DFT results

| Formula | Symmetry | Theory | Volume [Å³/atom] | measured |
|---|---|---|---|---|
| KYTe2O6 | Pnma | RPBE | 20 | volume = 17.39 Å³/atom (298 K, diffraction) |